PBE+D3(BJ) run on tetragonal PdBi2, -3.6% uniaxial strain along [110], other dimensions held (remark: without LO-TO splitting) finished: highest optical phonon frequency at Γ = 116 cm^-1
MACE-MPA-0 (machine-learned potential) run on BaPbSn2O6 (P4/mmm) (remark: without LO-TO splitting) finished: highest optical phonon frequency at Γ = 664 cm^-1
DFT-PBEsol run on Sr2RbAsI2 (P-6m2, No. 187) (remark: without LO-TO splitting) finished: highest optical phonon frequency at Γ = 169 cm^-1
DFT-PBEsol run on wurtzite AlN (P63mc) (remark: without LO-TO splitting) finished: highest optical phonon frequency at Γ = 713 cm^-1 [experimental value: AlN (F-43m): highest zone-centre phonon = 646 cm⁻¹ (film, infrared spectroscopic ellipsometry)]
MACE-MPA-0 (machine-learned potential) run on KAlHf2O6 (Fm-3m) (remark: without LO-TO splitting) finished: highest optical phonon frequency at Γ = 844 cm^-1
DFT-PBEsol run on ordered Sn0.25Si0.75 (Fmm2, No. 42), +3.6% shear strain between [100] and [001] (remark: without LO-TO splitting) finished: highest optical phonon frequency at Γ = 474 cm^-1
GFN1-xTB (tight binding) run on Ge7C (P-43m, No. 215) (remark: without LO-TO splitting) finished: highest optical phonon frequency at Γ = 311 cm^-1
PBE+D3(BJ) run on Ga2SeS (P63mc), +1.5% biaxial strain in the (0001) plane (remark: without LO-TO splitting) finished: highest optical phonon frequency at Γ = 325 cm^-1 [experimental value: unstrained GaSe0.5S0.5 (alloy, layered hexagonal, P63/mmc): highest zone-centre phonon = 340 cm⁻¹ (Raman spectroscopy)]
MACE-MPA-0 (machine-learned potential) run on Ba2PNbO6 (P4/mmm) (remark: doubtful: it relaxed to a cell whose proportions differ from the given one's by over 8%; without LO-TO splitting) finished: highest optical phonon frequency at Γ = 592 cm^-1
DFT (LDA) run on chalcopyrite silver indium diselenide, +2% biaxial strain in the (001) plane, other dimensions held (remark: without LO-TO splitting) finished: highest optical phonon frequency at Γ = 198 cm^-1 [experimental value: unstrained AgInSe2 (I-42d): highest zone-centre phonon = 219 cm⁻¹ (single crystal, polarised far-infrared reflectivity at room temperature)]
rVV10 run on ordered GaTe0.25Se0.75 (P3m1, No. 156), +0.75% uniaxial strain along [11-20] (remark: without LO-TO splitting) finished: highest optical phonon frequency at Γ = 279 cm^-1
MACE-MPA-0 (machine-learned potential) run on strontium stannate (Pm-3m, No. 221), at 20 GPa (remark: without LO-TO splitting) finished: highest optical phonon frequency at Γ = 827 cm^-1
GFN1-xTB (tight binding) run on Sn3SiGe4 (P3m1) (remark: without LO-TO splitting) finished: highest optical phonon frequency at Γ = 286 cm^-1
GFN1-xTB (tight binding) run on InGaN2 (P-4m2), +1.5% uniaxial strain along [001] (remark: without LO-TO splitting) finished: highest optical phonon frequency at Γ = 437 cm^-1
DFT-PBEsol run on Pd2Au (Immm), +4.5% shear strain between [100] and [010] (remark: without LO-TO splitting) finished: highest optical phonon frequency at Γ = 189 cm^-1
DFT-PBEsol run on cadmium telluride, +1% biaxial strain in the (111) plane (remark: without LO-TO splitting) finished: highest optical phonon frequency at Γ = 140 cm^-1 [experimental value: unstrained CdTe (F-43m): highest zone-centre phonon = 141 cm⁻¹ (Raman scattering)]